Simulation summary

- fcc copper (111) surface, 4.2 Å film: MEAM (force field) E_surf 1.15 J/m2 [experiment: Cu (Fm-3m): mean surface energy = 1.65 J/m² (solid-vapour)]
- Fe2PdCo3Ni3 (P31m): LAK (remark: doubtful: it includes the strain energy of another functional's geometry) formation energy per atom 0.09 eV atom⁻¹
- In2GaAs2Sb (010) surface (Imm2, no. 44), 6.4 Å film: HSE06+D3(BJ) theoretical minimum direct band gap 1.276 eV
- CsCl-type caesium hydride (Pm-3m, no. 221): GGA-PBE volume per atom 28.5 A^3/atom [experiment: CsH (Fm-3m): volume = 32.40 Å³/atom (diffraction)]
- wurtzite gallium(III) nitride (10-10) surface (P6_3mc, no. 186), 11.0 Å film: DFT-LDA IP 6.07 eV [experiment: GaN (P63mc): ionisation energy = 7.5 eV (p-type; sum of electron affinity and band gap)]
- cubic ruthenium ditelluride, point defect I_Te, 1 in 16: r²SCAN substitutional energy 0.95 eV
- Ir-Zn compound Ir2Zn11 (I-43m, no. 217), point defect v_Ir^{×}, 26-atom cell: GGA-PBEsol density of states within about 0.4 eV of the Fermi energy 0.263 states/eV per atom
- SnGe2S5O (P1): GGA-PBE conduction-band effective mass 0.43 m_0
- SnGeO4 (Cmmm), (100) surface, 9.8 Å film: RPBE CBM depth below vacuum 7.01 eV
- MgZnSi2N4 (Pc, no. 7): GGA-PBE length of lattice vector a 5.048 Å, b-axis length 6.400 Å, cell parameter along the c axis 5.301 Å
- calcium hydride chloride (CaHCl) (P6_3/mmc, no. 194), (11-20) surface plane, 3.8 Å film: GGA-PBE CBM depth below vacuum 2.51 eV
- SiHfO4 (P4/nbm), (100) surface, 7.5 Å film: HSE06@PBE CBM depth below vacuum 2.85 eV
- WReO6 (tungsten rhenium oxide) (P4/mmm, no. 123): GGA-PBE length of lattice vector a 5.395 Å, cell parameter along the c axis 3.812 Å
- 1T-PtSe2 (P-3m1), sheet, 1 layer: r2SCAN+D3(BJ) CBM depth below vacuum 4.36 eV
- VSnSe4 (C2/m), sheet, 1 layer: r2SCAN+rVV10 (remark: doubtful: it includes the strain energy of another functional's geometry) formation energy per atom -0.49 eV atom⁻¹
- TiSiN2O (010) surface (Cc, no. 9), 5.8 Å film: HSE theoretical band gap E_g 3.14 eV
- carborundum (SiC) (P6_3/mmc, no. 194), (10-10) surface plane, 4.9 Å film: PET-OMat-S (machine-learned potential) E_surf 2.37 J/m2 [experiment: SiC (hexagonal, P63mc): mean surface energy = 3 J/m²]
- BaZnAsF (P4/nmm, no. 129): GGA-PBE theoretical maximum bandgap in the neighbourhood of the Fermi energy 0.261 eV, theoretical gap between the highest occupied and lowest unoccupied levels 0.261 eV
- HfSnSSe3 (P3m1, no. 156), point defect Br_Se (site 2 of 3), 16.7% Br: PBE+D3(BJ) (remark: doubtful) total spin magnetic moment of the cell 0.465 μB, highest spin moment of any atom 0.224 μB
- Au-Al compound AuAl (P2_1/m, no. 11): GGA-PBE density of states within about 0.4 eV of the Fermi energy 0.260 states/eV per atom
- Ge2BiSbTe5 (R3m), neutral F interstitial, 36-atom cell: rVV10 theoretical maximum bandgap in the neighbourhood of the Fermi energy 0.285 eV, theoretical gap between the highest occupied and lowest unoccupied levels 0.000 eV
- V-Al-Bi compound VAlBi (P3_112, no. 151), (0001) surface plane, 12.1 Å film: WC (remark: doubtful) magnetic moment per atom 0.18 μ_B/atom
- rocksalt silver(I) chloride (001) surface, 5.4 Å film: PW91 E_surf 0.17 J/m2
- ordered InTe0.5Se0.5 (R3m, no. 160), atomically thin sheet, 3 layers: PBE+D4 conduction-band effective mass 0.13 m_0
- t-elemental selenium, point defect P_Se, 5.56% P: PBE+D3(BJ) length of lattice vector a 4.024 Å, cell parameter along the c axis 5.042 Å, mean distance between the dopant and its 2 nearest neighbours 2.322 Å, change in average atomic volume -3.071 %
- Zr3C2N (P-31m), (10-10) surface, 9.7 Å film: MACE-MPA-0 (machine-learned potential) E_surf 2.62 J/m2
- Pd-Ni compound PdNi2 (P-3m1, no. 164): GGA-PBEsol bulk elastic modulus 210 GPa
- manganese monoantimonide (MnSb), (11-20) thin film, about 8 Å thick: GGA-PBEsol density of states within about 0.2 eV of the Fermi energy 0.658 states/eV per atom, spin polarization ratio near the Fermi energy -8.68 %, highest spin moment of any atom 3.357 μB
- AlBN2 (11-20) surface (P3m1, no. 156), 5.7 Å film: HSE theoretical band gap E_g 3.50 eV
- MgHg2S3 (magnesium mercury sulfide) (P3m1, no. 156), (11-20) surface plane, 4.1 Å film: PBEsol+D3(BJ) theoretical band gap E_g 1.93 eV
- Hf4P2SeS3Cl2, atomically thin sheet: r2SCAN+rVV10 theoretical band gap E_g 0.40 eV
- Mg3Cd2ZnSe6 (Cm): GGA-PBEsol length of lattice vector a 15.52 Å, b-axis length 4.198 Å, cell parameter along the c axis 9.987 Å, β (conventional cell) 105.3 degrees